Simulation summary

We ran DFT-HSE06 on V2WRh in P4/mmm and found that its average volume per atom is 13.9 Å³ per atom.
We ran DFT-PBEsol on MgCd3Te3S in Cm (remark: without LO-TO splitting) and found that its maximum zone-center phonon frequency (no LO-TO splitting) is 320 cm⁻¹.
We ran SevenNet-l3i5 (machine-learned potential) on RbF2 in I4/mmm, no. 139 and found that its average volume per atom is 20.1 Å³ per atom.
We ran DFT-PBEsol on LuInGa2N4 in P3m1, no. 156 and found that its mh* (harmonic average over directions) is 0.686 mₑ, its G_Hill is 55.72 GPa, its modulus of elasticity (Hill average) is 148.6 GPa, its second-order elastic constant C11 is 239.4 GPa and its second-order elastic constant C12 is 101.1 GPa.
We ran DFT-r2SCAN on Ba2LuPO6 in Fm-3m (+0.8% biaxial strain in the (001) plane) and found that its average volume per atom is 12.7 Å³ per atom.
We ran SevenNet-l3i5 (machine-learned potential) on Cs2SrCd2S4 in C2/m (remark: without LO-TO splitting) and found that its maximum zone-center phonon frequency (no LO-TO splitting) is 282 cm⁻¹.
When Ca4BiTe2I in I4/mmm, no. 139 is calculated with DFT-r2SCAN, the cell parameter a is 6.416 Å, the cell parameter along the c axis is 13.04 Å, the density is 4.650 g/cm³ and the average distance from each atom to its closest neighbor is 3.159 Å.
When CdCuOS in P4/nmm (-0.75% biaxial strain in the (100) plane) is calculated with DFT-r2SCAN (remark: without LO-TO splitting), the maximum zone-center phonon frequency (no LO-TO splitting) is 599 cm⁻¹.
When CaZrSi2O7 in C2, no. 5 is calculated with DFT-PBEsol, the average volume per atom is 12.4 Å³ per atom. Experiment gives it a volume of 12.38 Å³/atom (diffraction).
When YPd3P in I4mm, no. 107 is calculated with DFT-r2SCAN (remark: without LO-TO splitting), the maximum zone-center phonon frequency (no LO-TO splitting) is 400 cm⁻¹.
When Ca6Se3TeS2 in C2/m is calculated with DFT-r2SCAN, the static dielectric constant ε0 is 11.8.
When ZrPt3S8 in P-3m1 is calculated with PET-OMat-S+D3(BJ) (machine-learned potential), the G_Hill is 24.70 GPa, the modulus of elasticity (Hill average) is 62.84 GPa, the second-order elastic constant C11 is 139.1 GPa, the second-order elastic constant C12 is 48.62 GPa, the second-order elastic constant C13 is 29.13 GPa and the second-order elastic constant C33 is 33.91 GPa.
When ZrMoCN in P31m, no. 157 is calculated with DFT-PBEsol (remark: without LO-TO splitting), the maximum zone-center phonon frequency (no LO-TO splitting) is 793 cm⁻¹.
When La2Rh in R-3m is calculated with DFT-r2SCAN, the formation enthalpy is -0.60 eV atom⁻¹.
When CdGaAsSe in R3m, no. 160 is calculated with DFT-r2SCAN, the average volume per atom is 25.5 Å³ per atom.
When LuSc2AlN4 in R3m, no. 160 is calculated with LAK, the computed bandgap is 0.76 eV.